LDA gives monoclinic AlGa2InN3P (Pm) (-3% biaxial strain in the (001) plane) a volume of 13.4 Å³ per atom.
MEAM (force field) gives trigonal MnFe2 intermetallic (P-3m1) (-1% biaxial strain in the (0001) plane) a volume of 11.7 Å³ per atom.
PBE predicts that rhombohedral Br3Cl3Cs2Te (R3m) has a volume of 36.9 Å³ per atom.
LDA gives InVTe4 (P21/m) (no spin) a volume of 26.6 Å³ per atom.
MACE-MPA-0 (machine-learned potential) predicts that monoclinic C2GeO6 (C2) has a volume of 9.6 Å³ per atom.
PET-MAD-S 1.6 (machine-learned potential) gives monoclinic WIr3O8 (tungsten iridium oxide) (C2/m) (-0.75% biaxial strain in the (100) plane) a volume of 10.9 Å³ per atom.
PBEsol gives rhombohedral GaAlO3 (gallium aluminum oxide) (R3m) a volume of 9.7 Å³ per atom.
PET-OMAD-S (machine-learned potential) gives monoclinic As2In3Sb (Cm) (Cm order with 50% unlike pairs) a volume of 30.3 Å³ per atom.
GFN1-xTB (tight binding) predicts that trigonal AlAs2Ga5P4 (P3m1) (-0.8% uniaxial strain along [11-20]) has a volume of 23.8 Å³ per atom.
SevenNet-0 (machine-learned potential) predicts that bcc magnesium metal has a volume of 22.8 Å³ per atom. Experiment gives Mg (P63/mmc) a volume of 23.79 Å³/atom (diffraction).
PBE predicts that cubic Ca6Mg17Mn6 intermetallic (Fm-3m) has a volume of 24.1 Å³ per atom.
LAK predicts that In4SbAs3 (P-43m) (+3% biaxial strain in the (001) plane) has a volume of 32.6 Å³ per atom.